Cd2HfTiO6 [R3, #146], +3% uniaxial strain along [0001]
functional: r2SCAN
remark: doubtful
orientationally averaged effective hole mass (harmonic average): 1.715 m₀

CdSbO2Cl [C2/m]
functional: SOGGA
remark: doubtful
orientationally averaged effective hole mass (harmonic average): 1.488 m₀

CsNiF3 [Pm-3m]
functional: PBEsol+U
orientationally averaged effective hole mass (harmonic average): 2.181 m₀
maximum spin magnetic moment on a single atom: 1.773 μB
observed: CsNiF3 (P63/mmc): ordered moment = 2.26 μB (for Ni, neutron diffraction)

SrTa4O11 [P6322, #182], +1% uniaxial strain along [1-100]
functional: r2SCAN
remark: doubtful
orientationally averaged effective hole mass (harmonic average): 1.412 m₀

GaBN2 [P3m1, #156]
functional: PBEsol+SOC
orientationally averaged effective hole mass (harmonic average): 0.697 m₀

Mg2RuH6 [Fm-3m, #225], +2% uniaxial strain along [111], other dimensions held
functional: PBEsol
remark: doubtful: two programs disagree under PBEsol
orientationally averaged effective hole mass (harmonic average): 8.623 m₀

MgZnO2 [I-42d, #122], +1.5% biaxial strain in the (001) plane
functional: PBEsol
orientationally averaged effective hole mass (harmonic average): 0.903 m₀
energy relative to the unstrained structure: 1.483 meV per atom
mean in-plane stress σ∥ (positive = tensile): 1.350 GPa

AlO [P41212, #92]
functional: PBEsol
orientationally averaged effective hole mass (harmonic average): 1.869 m₀
Hill-averaged shear modulus GH: 37.59 GPa
Young's modulus (Voigt–Reuss–Hill average): 100.1 GPa
second-order elastic constant C11: 112.8 GPa
second-order elastic constant C12: 85.38 GPa

GeSe2 [P41212, #92], +4.5% shear strain between [100] and [001]
functional: LDA
orientationally averaged effective hole mass (harmonic average): 0.382 m₀
median of the energy distribution of optical transitions: 3.571 eV
energy relative to the unstrained structure: 4.254 meV per atom
τ: 1.204 GPa

monoclinic benzene (C6H6) [P21/c]
functional: HSE06+D3(BJ)
remark: doubtful
orientationally averaged effective hole mass (harmonic average): 3.837 m₀

C6H8O4 [P1, #1], at 4 GPa
functional: rev-vdW-DF2
remark: doubtful
orientationally averaged effective hole mass (harmonic average): 4.389 m₀

SnH2F2 [C2/c]
functional: rev-vdW-DF2
orientationally averaged effective hole mass (harmonic average): 1.890 m₀

double perovskite Cs2NaInBr6
functional: WC
remark: doubtful
orientationally averaged effective hole mass (harmonic average): 1.201 m₀

MgPb2ZnS4 [I-4, #82], at 4 GPa
functional: r2SCAN
orientationally averaged effective hole mass (harmonic average): 1.268 m₀

SnSiO4 [F-43m, #216]
functional: TASK
remark: doubtful
orientationally averaged effective hole mass (harmonic average): 2.792 m₀

Li2O [Pnma], +0.75% uniaxial strain along [001]
functional: PBEsol+D3(BJ)
remark: doubtful
orientationally averaged effective hole mass (harmonic average): 1.496 m₀

Ba2SrTi3O9 [Amm2]
functional: r2SCAN
remark: doubtful
orientationally averaged effective hole mass (harmonic average): 1.216 m₀

Cu2PbGeS2Se2 [C2, #5]
functional: LDA
orientationally averaged effective hole mass (harmonic average): 0.648 m₀

CH8N4O4Te [P-1], +2% biaxial strain in the (100) plane, other dimensions held
functional: rVV10
remark: doubtful
orientationally averaged effective hole mass (harmonic average): 3.115 m₀

Rb2LaReN4 [I-4, #82]
functional: r2SCAN
remark: doubtful
orientationally averaged effective hole mass (harmonic average): 2.526 m₀

MgAt2 [P-3m1, #164]
functional: rev-vdW-DF2
orientationally averaged effective hole mass (harmonic average): 0.451 m₀
Hill-averaged shear modulus GH: 9.20 GPa
Young's modulus (Voigt–Reuss–Hill average): 23.32 GPa
second-order elastic constant C11: 42.18 GPa
second-order elastic constant C12: 13.08 GPa

CaAl2Te4 [I422, #97], +1% biaxial strain in the (110) plane
functional: HSE06
remark: doubtful
orientationally averaged effective hole mass (harmonic average): 0.483 m₀

Al4SnSiTe2 [I-4, #82]
functional: r2SCAN
orientationally averaged effective hole mass (harmonic average): 0.244 m₀

Ga2Te5 [I4/m, #87], +1.12% shear strain between [001] and [100]
functional: PBEsol
remark: doubtful
orientationally averaged effective hole mass (harmonic average): 0.286 m₀